Calculated properties

We ran hybrid DFT (HSE06) on F substituting for O (next to 1 Cd and 3 Zn) in CdZn5O6 (C222) (1 in 12) and found that its calculated largest energy gap near the Fermi level is 1.677 eV and its calculated energy separation between the highest filled and lowest empty states is 0.000 eV. We ran r2SCANh on Ba substituting for Ca in titanite-type CaGe2O5 (C2/c) (1 in 4) and found that its calculated largest energy gap near the Fermi level is 4.057 eV and its calculated energy separation between the highest filled and lowest empty states is 4.057 eV. When the point defect Be_Mg (4-fold site) in CaMg2PBi (P3m1) (substitution level 1/18) is calculated with DFT (PBEsol), the calculated largest energy gap near the Fermi level is 0.532 eV and the calculated energy separation between the highest filled and lowest empty states is 0.532 eV. When the point defect Mg_Sc in scandium indium aluminum nitride (ScIn2AlN4) (Amm2) (substitution level 1/4) is calculated with MS-B86bl, the calculated largest energy gap near the Fermi level is 1.244 eV and the calculated energy separation between the highest filled and lowest empty states is 0.000 eV. We ran DD-RSH-CAM on α-SrSiO3 (C2/c) and found that its calculated largest energy gap near the Fermi level is 8.968 eV and its calculated energy separation between the highest filled and lowest empty states is 8.968 eV. When CsCuZrSe3 (Cmcm) is calculated with hybrid DFT (HSE06), the calculated largest energy gap near the Fermi level is 1.063 eV and the calculated energy separation between the highest filled and lowest empty states is 1.063 eV. We ran hybrid DFT (HSE06) on the point defect Cu_Hg in Ag2HgSiS4 (Pmn21) (substitution level 1/4) and found that its calculated largest energy gap near the Fermi level is 1.752 eV and its calculated energy separation between the highest filled and lowest empty states is 0.000 eV. When the point defect In_Ga (next to 2 As and 2 Se) in AgGa3As2Se2 (P-4m2) (substitution level 1/12) is calculated with hybrid DFT (HSE06), the calculated largest energy gap near the Fermi level is 0.927 eV and the calculated energy separation between the highest filled and lowest empty states is 0.927 eV. We ran DD-r2SCANH on a neutral Li interstitial in MgHfTi2O7 (C2) (33-atom cell) and found that its calculated largest energy gap near the Fermi level is 3.880 eV, its calculated energy separation between the highest filled and lowest empty states is 2.137 eV, its total spin moment per cell is 1 Bohr magnetons and its largest local spin magnetic moment μ_spin is 0.449 Bohr magnetons. Measurements on TiO2 (C2/m) find a band gap of 3.0 eV (TiO2 (B), n-type). We ran DFT-LDA on TiO2(B) (C2/m) and found that its calculated largest energy gap near the Fermi level is 2.687 eV and its calculated energy separation between the highest filled and lowest empty states is 2.687 eV. As measured, undoped CuInS2 (chalcopyrite, I-42d) has a band gap of 1.6 eV (single crystal, optical absorption). We ran DFT (r2SCAN) on the point defect Zr_In in chalcopyrite copper indium disulfide (substitution level 1/8) and found that its calculated largest energy gap near the Fermi level is 0.570 eV and its calculated energy separation between the highest filled and lowest empty states is 0.000 eV. We ran HISS on a 2D slab of indium lead fluoride (In2PbF4) and found that its calculated largest energy gap near the Fermi level is 3.603 eV and its calculated energy separation between the highest filled and lowest empty states is 3.603 eV. When Cd3STe2 (P3m1) is calculated with GLLB-SC, the calculated largest energy gap near the Fermi level is 0.704 eV and the calculated energy separation between the highest filled and lowest empty states is 0.704 eV. As measured, Cu2CdGeSe4 (I-42m) has a band gap of 1.2 eV (tetragonal stannite, single crystal, 300 K, optical absorption). We ran HSEsol+SOC on stannite copper cadmium germanium selenide (I-42m) (remark: doubtful) and found that its calculated largest energy gap near the Fermi level is 0.836 eV. We ran hybrid DFT (HSE06) on the point defect F_O (site 6 of 12) in gamma-copper(II) molybdate (substitution level 1/24) (remark: doubtful) and found that its calculated largest energy gap near the Fermi level is 2.036 eV, its calculated energy separation between the highest filled and lowest empty states is 0.953 eV, its total spin moment per cell is 1 Bohr magnetons and its largest local spin magnetic moment μ_spin is 0.759 Bohr magnetons. We ran HISS on the point defect Te_S (site 2 of 3) in AgCu2PS4 (Pmn21) (substitution level 1/16) and found that its calculated largest energy gap near the Fermi level is 2.944 eV and its calculated energy separation between the highest filled and lowest empty states is 2.944 eV. We ran WC on Cd4STe3 (P-4m2) and found that its calculated largest energy gap near the Fermi level is 0.543 eV and its calculated energy separation between the highest filled and lowest empty states is 0.543 eV. Experimentally, undoped SnS (Pnma) has a band gap of 1.09 eV. When the point defect Ni_Sn in alpha-tin(II) sulfide (Pnma) (substitution level 1/16) is calculated with hybrid DFT (HSE06) (remark: doubtful), the calculated largest energy gap near the Fermi level is 1.190 eV. When the neutral point defect H_i in magnesium cadmium zinc sulfide (Mg2Cd5ZnS8) (Cm) (32-atom simulation cell) is calculated with DFT (r2SCAN), the calculated largest energy gap near the Fermi level is 1.983 eV and the calculated energy separation between the highest filled and lowest empty states is 0.000 eV. We ran optB86b-vdW on CaH12O6Cl2 (P321) and found that its calculated largest energy gap near the Fermi level is 5.105 eV and its calculated energy separation between the highest filled and lowest empty states is 5.105 eV. We ran DFT (PBEsol) on the point defect P_N (site 3 of 4) in scandium indium aluminum nitride (ScInAl6N8) (C2/m) (dopant: P, 6.25%) and found that its calculated largest energy gap near the Fermi level is 0.962 eV and its calculated energy separation between the highest filled and lowest empty states is 0.962 eV. When the neutral point defect Sb_i in LaPtSbO6 (P312) (54-atom simulation cell) is calculated with PBE0 (remark: doubtful), the calculated largest energy gap near the Fermi level is 2.071 eV. When scandium gallium aluminum nitride (Sc2GaAl2N5) (R-3m) is calculated with DFT (r2SCAN), the calculated largest energy gap near the Fermi level is 1.607 eV and the calculated energy separation between the highest filled and lowest empty states is 1.607 eV. When the point defect P_As (site 6 of 6) in indium gallium arsenide (In5GaAs6) (P3m1) (substitution level 1/18) is calculated with r2SCAN0, the calculated largest energy gap near the Fermi level is 1.280 eV and the calculated energy separation between the highest filled and lowest empty states is 1.280 eV. When Y3CuSnSeS6 (P1) (middle pair) is calculated with DFT (r2SCAN), the calculated largest energy gap near the Fermi level is 1.827 eV and the calculated energy separation between the highest filled and lowest empty states is 1.827 eV. We ran DSH on MgCd5S5Se (P3m1) and found that its calculated largest energy gap near the Fermi level is 2.410 eV and its calculated energy separation between the highest filled and lowest empty states is 2.410 eV. In the lab, undoped BaTiO3 (tetragonal, P4mm) shows a band gap of 3.2 eV. We ran GW (G0W0 from r2SCAN) on the point defect Rb_Ba (site 2 of 2) in barium titanium oxide (C2221) (substitution level 1/6) (remark: doubtful) and found that its calculated largest energy gap near the Fermi level is 1.879 eV. We ran DFT (r2SCAN) on Zn substituting for V in MgVO3 (Cmcm) (8.33% Zn) and found that its calculated largest energy gap near the Fermi level is 0.674 eV and its calculated energy separation between the highest filled and lowest empty states is 0.163 eV. When a neutral Ge vacancy in SnGe2SiO8 (P2/m) (48-atom cell) is calculated with SCAN0, the calculated largest energy gap near the Fermi level is 1.393 eV, the calculated energy separation between the highest filled and lowest empty states is 0.984 eV, the total spin moment per cell is 4 Bohr magnetons and the largest local spin magnetic moment μ_spin is 0.756 Bohr magnetons. When the point defect La_Y (site 2 of 2) in Y2GeMoO8 (I-4) (dopant: La, 10%) is calculated with DFT (PBEsol), the calculated largest energy gap near the Fermi level is 2.380 eV and the calculated energy separation between the highest filled and lowest empty states is 2.380 eV. We ran r2SCAN+D3(BJ) on cesium magnesium cadmium phosphide (Cs2MgCdP2) (P-4m2) and found that its calculated largest energy gap near the Fermi level is 1.199 eV and its calculated energy separation between the highest filled and lowest empty states is 1.199 eV. When the neutral point defect V_Se (site 1 of 2) in YScCu2O2Se2 (P4mm) (32-atom simulation cell) is calculated with RS-DDH, the calculated largest energy gap near the Fermi level is 1.623 eV and the calculated energy separation between the highest filled and lowest empty states is 1.623 eV.